Calculated properties

Experimentally, TiCu (P4/mmm) has a = 3.14, c = 2.856 Å (diffraction).
Task: estimate the r²SCAN result for delta-TiCu.
Answer: lattice constant a 2.731 Å and lattice constant c 3.760 Å

Task: estimate the vdW-DF-cx result for the (100) surface plane of PtPdSi2 (Pmn2_1, No. 31) (7.1 Å film).
Answer: work function 4.7 eV

Task: estimate the PBE result for CuNiRh4S8 (F-43m, No. 216).
Answer: volume 17 Å³/atom

Q: What does PBEsol give for the (100) surface of Mg3RuC4 (Immm) (3.4 Å film)?
A: The mean distance to the nearest neighbour is 1.764 Å, the distance between the film's outermost nuclei is 3.394 Å and the shortest distance between two atoms is 1.315 Å.

Experiment gives TiO2 (C2/m) a = 12.179, b = 3.741, c = 6.525 Å (powder, diffraction, on the paper's own axes).
Task: estimate the PBE result for TiO2(B) (C2/m).
Answer: lattice constant a 12.27 Å, lattice constant b 3.755 Å and lattice constant c 6.625 Å

Task: estimate the PBEsol result for Ag substituting for Pb (site 2 of 2) in Pb2HfTiO6 (R3m) (12.5% Ag).
Answer: lattice constant a 5.645 Å, lattice constant c 13.88 Å, mean distance from the doped site to its 3 nearest neighbours 2.502 Å and change in volume per atom -2.586 %

Q: What does RPBE give for the (010) surface plane of SnSi3 (Fmm2, No. 42) (19.2 Å film, hydrogen-capped)?
A: The ionization energy is 4.2 eV.

Task: estimate the r²SCAN result for a (001)-oriented slab of LiTiO2 (about 8 Å thick).
Answer: work function 2.2 eV

Task: estimate the PET-MAD-S 1.6 (machine-learned potential) result for InGaNAs (P3m1, No. 156).
Answer: volume 19 Å³/atom

Experiment gives Al0.5In0.5N (alloy, wurtzite, P63mc) an optical gap of 2.56 eV (film, sputtered on sapphire, degenerate n-type 10^20-10^21 cm-3, Burstein-Moss shifted).
Task: estimate the HSE06@PBE result for AlInN2 (P4/mmm, No. 123).
Answer: calculated band gap 2.4 eV

Task: estimate the LDA result for a neutral Cl vacancy in cesium chlorostannate (Cs2SnCl6) (Fm-3m, No. 225) (36-atom cell, from the pure elements).
Answer: defect formation energy 2.5 eV

Task: estimate the PBEsol result for CsKAgBiI4Br2 (I-4m2, No. 119).
Answer: calculated band gap 0.7 eV